First-principles data

Crystal & Space group & System & Functional & Remark & Highest phonon wavenumber at q = 0 (without LO–TO splitting) [cm^-1] & measured \\
\hline
In$_4$O$_4$TeSe & Cmmm & - & SevenNet-l3i5 (machine-learned potential) & without LO-TO splitting & 527 & - \\
ZrCo$_6$Ge$_3$Si$_3$ & P$\bar{6}$m2 & - & MACE-MPA-0 (machine-learned potential) & without LO-TO splitting & 419 & - \\
RbCaInP$_2$ & P$\bar{4}$m2 & under biaxial strain of +1.2% in the (001) plane & DFT-PBEsol & without LO-TO splitting & 314 & - \\
Pd$_4$Bi$_3$Sb & P$\bar{6}$m2 & - & MACE-MPA-0 (machine-learned potential) & without LO-TO splitting & 161 & - \\
wurtzite CdTe & - & under biaxial strain of -3% in the (0001) plane & DFT-PBE & without LO-TO splitting & 141 & unstrained CdTe (F-43m): highest zone-centre phonon 141 cm⁻¹ (Raman scattering) \\
TiW & Cmmm & - & DFT-PBE & without LO-TO splitting & 230 & - \\
GaBC & P-6m2 & - & DFT-PBE & without LO-TO splitting & 694 & - \\
LiZn2 & P6/mmm & - & DFT (r2SCAN) & without LO-TO splitting & 303 & - \\
zinc blende AlAs & - & - & RPBE+D4 & without LO-TO splitting & 368 & highest zone-centre phonon 363 cm⁻¹ (zinc blende, Raman) \\
ordered Si$_{0.5}$Ge$_{0.5}$ & I$\bar{4}$m2 & - & DFT (r2SCAN) & without LO-TO splitting & 479 & Si0.5Ge0.5 (diamond-type random alloy, Fd-3m): highest zone-centre phonon 490 cm⁻¹ (film, 300 K, Raman scattering) \\
HfZrSe4 & P-4m2 & - & MACE-MPA-0 (machine-learned potential) & without LO-TO splitting & 207 & - \\
ordered Zn$_{0.5}$Hg$_{0.5}$Se & P$\bar{4}$m2 & - & DFT (LDA) & without LO-TO splitting & 215 & - \\
ordered AlP$_{0.25}$As$_{0.5}$Sb$_{0.25}$ & Cm & - & PET-OMAD-S (machine-learned potential) & without LO-TO splitting & 402 & - \\
LaSi$_2$TaO$_8$ & I$\bar{4}$m2 & pressure: 2.5 GPa & DFT (r2SCAN) & without LO-TO splitting & 1068 & - \\
W2MoReS8 & Pmm2 & - & GFN1-xTB (tight binding) & doubtful: it relaxed to a cell whose proportions differ from the given one's by over 8%; without LO-TO splitting & 425 & - \\
ZrNBr & - & freestanding sheet, in-plane strain: +2%, biaxial & DFT (LDA) & without LO-TO splitting & 616 & - \\